| Crystal | Symmetry | System | Functional | Volume [Å³/atom] | lab value |
|---|---|---|---|---|---|
| TaGe | F-43m, No. 216 | - | PET-MAD-S 1.6 (machine-learned potential) | 25 | - |
| HfSiO4 | P21 | -3% biaxial strain in the (001) plane | PBEsol | 20 | unstrained HfSiO4 (I41/amd): volume = 10.73 Å³/atom (diffraction) |
| TlVP2Br2 | P-6m2 | - | PBE+D3(BJ) | 23 | - |
| Hf3Ag | Pm-3m | - | r2SCAN | 21 | - |
| Hg2SnSe2Te | I4/mmm, No. 139 | - | PET-OMat-S (machine-learned potential) | 27 | - |
| WMoO6 | P21/c, No. 14 | - | PET-OMAD-S (machine-learned potential) | 13 | - |
| Zn3S2Se | I-4m2, No. 119 | - | PET-OMAD-S (machine-learned potential) | 20 | - |
| SiC | P3m1, No. 156 | - | r2SCAN+rVV10 | 11 | SiC (R3m): volume = 10.35 Å³/atom (diffraction) |